Simulation summary

## MoGa [Pm-3m, No. 221]
LDA (VWN) results
density of states within about 0.2 eV of the Fermi level: 0.920 states/eV per atom
mean Fermi velocity: 5.396 10⁵ m/s

## CoPd [Pmma, No. 51], biaxial ε_∥ = +1.5%, (001) plane
PBEsol+SOC results
density of states within about 0.2 eV of the Fermi level: 1.162 states/eV per atom
largest spin moment on one atom: 1.910 μB
largest orbital moment on one atom, in size: 0.093 μB
expt.: unstrained Co0.5Pd0.5 (alloy, Fm-3m): ordered moment = 1.97 μB (for Co, magnetic diffuse neutron scattering)

## Cu3Se2 [R32, No. 155], lattice fixed to that of Pd3Se2
r2SCAN meta-GGA results
density of states within about 0.2 eV of the Fermi level: 1.004 states/eV per atom
shear modulus (Hill average): 9.10 GPa
Young's modulus (Hill average): 25.33 GPa
elastic constant C11: 63.89 GPa
elastic constant C12: 24.94 GPa
elastic constant C13: 35.63 GPa

## Nb4W5 [I4/mmm], +1.2% uniaxial strain along [110]
GGA-PBEsol results
density of states within about 0.2 eV of the Fermi level: 0.567 states/eV per atom
energy relative to the unstrained cell: 1.831 meV/atom
uniaxial stress, positive in tension: 2.810 GPa

## Y2RePt3Si4 [P-4m2, No. 115], biaxial ε_∥ = +1.5%, (001) plane
r2SCAN+SOC results
density of states within about 0.2 eV of the Fermi level: 0.347 states/eV per atom
energy relative to the unstrained cell: 6.024 meV/atom
mean in-plane stress, positive in tension: 3.782 GPa

## CdRhCl6 [R-3, No. 148]
GGA-PBEsol results
density of states within about 0.2 eV of the Fermi level: 0.715 states/eV per atom

## Co2WGe3 [P-4m2, No. 115]
r2SCAN meta-GGA results
density of states within about 0.2 eV of the Fermi level: 0.172 states/eV per atom
shear modulus (Hill average): 67.74 GPa
Young's modulus (Hill average): 180.5 GPa
elastic constant C11: 307.9 GPa
elastic constant C12: 113.0 GPa
elastic constant C13: 118.2 GPa

## stannite Cu2MnSnS4 [I-42m], +1% uniaxial strain along [001], other dimensions held
DFT-LDA results
density of states within about 0.2 eV of the Fermi level: 0.175 states/eV per atom
spin polarisation near the Fermi level: 27.86 %
largest spin moment on one atom: 4.193 μB
expt.: unstrained Cu2MnSnS4 (I-42m): ordered moment = 4.28 μB (single crystal, for Mn, 2 K, single-crystal neutron diffraction)

## V2Nb2C3 [C2/m, No. 12]
r2SCAN meta-GGA results
density of states within about 0.2 eV of the Fermi level: 0.455 states/eV per atom

## MgMnPt2N [P4/mmm]
LDA+SOC results
remark: not the ground state
density of states within about 0.2 eV of the Fermi level: 0.699 states/eV per atom
largest spin moment on one atom: 2.097 μB
largest orbital moment on one atom, in size: 0.047 μB

## Ag2Te2Se [C2/m, No. 12], biaxial ε_∥ = -3%, (001) plane
M11-L results
density of states within about 0.2 eV of the Fermi level: 0.568 states/eV per atom

## PdAlF6 [C2/m, No. 12], lattice fixed to that of PdInF6
r2SCAN+rVV10 results
remark: doubtful: the average over energy may be far from the value at the Fermi level itself, and can even change the other way
density of states within about 0.2 eV of the Fermi level: 0.668 states/eV per atom

## Pt2Cu3 [R-3m, No. 166], lattice fixed to that of Co2Cu3
r2SCAN+rVV10 results
density of states within about 0.2 eV of the Fermi level: 0.330 states/eV per atom

## Mg2Ir2Ga3 [C2/m, No. 12], biaxial ε_∥ = -2.4%, (001) plane
r2SCAN meta-GGA results
density of states within about 0.2 eV of the Fermi level: 0.324 states/eV per atom
mean in-plane stress, positive in tension: -3.686 GPa

## TiV2Cu [P4mm, No. 99], lattice fixed to that of TiNb2Cu
MS-B86bl results
density of states within about 0.2 eV of the Fermi level: 1.389 states/eV per atom
mean Fermi velocity: 2.081 10⁵ m/s

## Ta2AgCo3Ni2 [Cmmm, No. 65]
GGA-PBEsol results
density of states within about 0.2 eV of the Fermi level: 0.336 states/eV per atom
shear modulus (Hill average): 114.0 GPa
Young's modulus (Hill average): 293.9 GPa
Poisson's ratio (Hill average): 0.290
longitudinal speed of sound in a polycrystal: 5.508 km/s
transverse speed of sound in a polycrystal: 2.998 km/s

## PbSn2HgTe4 [Cmmm, No. 65]
DFT-LDA results
density of states within about 0.2 eV of the Fermi level: 0.267 states/eV per atom

## Ag4CuIn3 [P3m1, No. 156], biaxial ε_∥ = -0.8%, (11-20) plane
r2SCAN meta-GGA results
density of states within about 0.2 eV of the Fermi level: 0.271 states/eV per atom
energy relative to the unstrained cell: 0.871 meV/atom
mean in-plane stress, positive in tension: -1.108 GPa

## D019 MoCo3, ε_[1-100] = -2%, uniaxial
GGA-PBEsol results
density of states within about 0.2 eV of the Fermi level: 0.850 states/eV per atom
spin polarisation near the Fermi level: 1.32 %
largest spin moment on one atom: 0.313 μB
energy relative to the unstrained cell: 5.895 meV/atom
uniaxial stress, positive in tension: -8.480 GPa

## Sc4Zr2Al2SiC [I4/mmm, No. 139], ε_[100] = -3.6%, uniaxial
GGA-PBEsol results
density of states within about 0.2 eV of the Fermi level: 0.473 states/eV per atom
energy relative to the unstrained cell: 10.33 meV/atom
uniaxial stress, positive in tension: -4.525 GPa

## A15 V3Au [Pm-3n, No. 223]
HSE06 hybrid DFT results
density of states within about 0.2 eV of the Fermi level: 0.695 states/eV per atom

## NbW5Mo [Fmm2, No. 42], biaxial ε_∥ = +2.25%, (001) plane
MS-B86bl results
density of states within about 0.2 eV of the Fermi level: 0.433 states/eV per atom

## Ga4Bi3N [Pm-3m]
GGA-PBEsol results
density of states within about 0.2 eV of the Fermi level: 0.594 states/eV per atom
shear modulus (Hill average): 17.20 GPa
Young's modulus (Hill average): 47.11 GPa
elastic constant C11: 133.4 GPa
elastic constant C12: 23.70 GPa
elastic constant C44: 5.77 GPa

## MnNiAl2 [P4/mmm, No. 123]
r2SCAN meta-GGA results
density of states within about 0.2 eV of the Fermi level: 0.461 states/eV per atom
mean Fermi velocity: 4.578 10⁵ m/s
spin polarisation near the Fermi level: 7.86 %
largest spin moment on one atom: 3.053 μB

## Ta4IrCu3 [Pmmm, No. 47]
GGA-PBEsol results
density of states within about 0.2 eV of the Fermi level: 0.735 states/eV per atom

## Sc3Te2Se2 [C2/m, No. 12]
r2SCAN meta-GGA results
density of states within about 0.2 eV of the Fermi level: 0.340 states/eV per atom
shear modulus (Hill average): 35.94 GPa
Young's modulus (Hill average): 88.18 GPa
Poisson's ratio (Hill average): 0.227
longitudinal speed of sound in a polycrystal: 4.462 km/s
transverse speed of sound in a polycrystal: 2.652 km/s

## ScRuZn5 [P4/mmm, No. 123]
r2SCAN meta-GGA results
density of states within about 0.2 eV of the Fermi level: 0.555 states/eV per atom
shear modulus (Hill average): 29.61 GPa
Young's modulus (Hill average): 80.38 GPa
elastic constant C11: 157.3 GPa
elastic constant C12: 36.17 GPa
elastic constant C13: 85.01 GPa

## SnCd4Se4Te [R3m], +0.8% biaxial strain in the (0001) plane
GGA-PBEsol results
density of states within about 0.2 eV of the Fermi level: 0.138 states/eV per atom
energy relative to the unstrained cell: 0.859 meV/atom
mean in-plane stress, positive in tension: 0.796 GPa

## GaCu2Ag [P4/mmm], on the lattice of AuCu2Ag
HSE06 hybrid DFT results
density of states within about 0.2 eV of the Fermi level: 0.238 states/eV per atom
mean Fermi velocity: 12.97 10⁵ m/s
shear modulus (Hill average): 23.41 GPa
Young's modulus (Hill average): 64.30 GPa
elastic constant C11: 116.1 GPa
elastic constant C12: 54.40 GPa

## PbZn2SnSe4 [Pmmm, No. 47], lattice fixed to that of PbZn2SnS4
DFT-LDA results
density of states within about 0.2 eV of the Fermi level: 0.216 states/eV per atom

## Sc4PdPt3 [R-3m]
GGA-PBEsol results
density of states within about 0.2 eV of the Fermi level: 0.636 states/eV per atom

## MoTeSe [Pmn21, No. 31]
rSCAN results
density of states within about 0.2 eV of the Fermi level: 0.352 states/eV per atom